Calculated properties

r2SCAN+rVV10 predicts that Li2Ag8Pb5Mg5S20 (121) (I-4, no. 82) has an E_surf of 0.6 J m⁻².
r²SCAN gives Mn3Co (100) (P4/mmm, no. 123) an E_surf of 2.0 J m⁻².
r²SCAN predicts that HgZr4N3 (0001) (P63/mmc, no. 194) has a workfunction of 3.9 eV.
r²SCAN gives BaAu2SnSe4 (C2221, no. 20) a volume of 29 Å3/atom.
r²SCAN gives yttrium(III) sulfate (Y2(SO4)3) (R-3c, no. 167) a volume of 17 Å3/atom. In the lab, Y2(SO4)3 (Pbcn) shows a volume of 15.91 Å³/atom (diffraction).
r²SCAN predicts that CaAcSi2 (Amm2, no. 38) has a volume of 26 Å3/atom.
r²SCAN predicts that Ho2Cu3ScO6 (P63/mcm, no. 193) (remark: 4f moments left out) has a net magnetization of 0.0 μ_B/atom.
r²SCAN gives Mn2Pt5Ga (Pbam, no. 55) a net magnetization of 0.0 μ_B/atom.
HSE06 predicts that indium(III) sulfide (In2S3) (Cmc21, no. 36) has a calculated minimum vertical gap between the valence and conduction bands of 2.33 eV. Experimentally, In2S3 (β, I41/amd) has a smallest direct gap of 2.03 eV (300 K, optical).
r2SCAN+rVV10 predicts that ordered AlSb0.5As0.5 (P63mc, no. 186) has a formation energy from the elements of -0.4 eV atom⁻¹.
r2SCAN+rVV10 gives TaNb2Bi (001) (P4/nmm, no. 129) an E_surf of 0.3 J m⁻².
r²SCAN gives NiB4 (R-3m, no. 166) a formation energy from the elements of 0.0 eV atom⁻¹.
r2SCAN+rVV10 gives OsTeS (P213) a net magnetization of 0.0 μ_B/atom.
r2SCAN+rVV10 predicts that sodium bismuth sulfide (NaBiS2) (R-3m, no. 166) has a formation energy from the elements of -0.9 eV atom⁻¹.
r²SCAN predicts that Cr2B9P13 (P3m1, no. 156) has a volume of 12 Å3/atom.
r²SCAN predicts that Fe3Hg (P42/mcm) has a net magnetization of 2.1 μ_B/atom.